CaSr<sub>2</sub>Sb<sub>2</sub> in P-3m1, #164 | DFT-PBEsol | average volume per atom 35.4 Å^3/atom
Ba<sub>2</sub>SrPbTe<sub>4</sub> in P2/m, #10 | vdW-DF-cx | average volume per atom 38.9 Å^3/atom
YScIn<sub>2</sub>N<sub>4</sub> in P4/mmm, #123, +3.6% biaxial strain in the (001) plane | PET-OMAD-S (machine-learned potential) | average volume per atom 13.4 Å^3/atom
LaNiCuGa in R3m, #160 | SevenNet-0 (machine-learned potential) | average volume per atom 18.9 Å^3/atom
eta-AuSn<sub>4</sub> in Ccce, #68 | r2SCAN+SOC | average volume per atom 25.4 Å^3/atom; vs measured: AuSn4 (Aea2): volume = 24.84 Å³/atom (diffraction)
MgAg<sub>2</sub>PbS<sub>4</sub> in P-42m, #111 | DFT (LDA) | average volume per atom 23.1 Å^3/atom
SrHg2 in Cmmm | DFT-r2SCAN (remark: doubtful: the cell's symmetry or starting geometry may have kept it from a lower structure) | average volume per atom 28.7 Å^3/atom; vs measured: SrHg2 (P6/mmm): volume = 27.13 Å³/atom (diffraction)
Y<sub>2</sub>ZrIr<sub>3</sub> in P-3m1, #164 | PET-OMat-S (machine-learned potential) | average volume per atom 19.5 Å^3/atom
SrPt<sub>3</sub>P in P4mm, #99 | OFR2 | average volume per atom 18.1 Å^3/atom
CdCu<sub>2</sub>SiSe<sub>4</sub> in I-42m, #121 | DFT (LDA) | average volume per atom 21.3 Å^3/atom
CdO in R3m, #160 | DFT-PBEsol | average volume per atom 16.3 Å^3/atom; vs measured: CdO (Fm-3m): volume = 12.95 Å³/atom (diffraction)
Ta<sub>2</sub>Ni in Fmmm, #69 | DFT-r2SCAN | average volume per atom 15.4 Å^3/atom; vs measured: Ta2Ni (I4/mcm): volume = 15.55 Å³/atom (diffraction)
Sb<sub>3</sub>GaN<sub>2</sub>As<sub>2</sub> in Amm2, #38 | vdW-DF2 | average volume per atom 23.2 Å^3/atom
TiSiO<sub>4</sub> in I-4, #82 | DFT-HSE06 | average volume per atom 20.3 Å^3/atom
Ti<sub>6</sub>SeO<sub>5</sub> in P-62m, #189, +2% biaxial strain in the (10-10) plane | r2SCAN+rVV10 | average volume per atom 11.1 Å^3/atom
Ca<sub>2</sub>CN<sub>2</sub>BrI in Cm, #8 | DFT-PBEsol | average volume per atom 22.4 Å^3/atom
Sn<sub>7</sub>S<sub>5</sub>Se<sub>2</sub> in R-3m, #166 | B3LYP+SOC | average volume per atom 27.2 Å^3/atom
LaIr in R-3m, #166 | DFT-HSE06 | average volume per atom 30.8 Å^3/atom
Ga6N2P3As in P3m1, +3% biaxial strain in the (0001) plane | r2SCAN+rVV10+SOC | average volume per atom 18.2 Å^3/atom
CsKZnSiTe4 in I222 | N12 | average volume per atom 34.4 Å^3/atom
La<sub>2</sub>AlSi in Pmc2<sub>1</sub>, #26 | HSEsol+SOC | average volume per atom 26.8 Å^3/atom
Cu3In4 in Cmmm | DFT-PBEsol | average volume per atom 18.3 Å^3/atom
rock salt AlN | DFT (LDA) | average volume per atom 8.0 Å^3/atom; vs measured: AlN (P63mc): volume = 10.43 Å³/atom (diffraction)
MgHgS<sub>2</sub> in R-3m, #166 | PET-MAD-S 1.6+D3(BJ) (machine-learned potential) | average volume per atom 23.6 Å^3/atom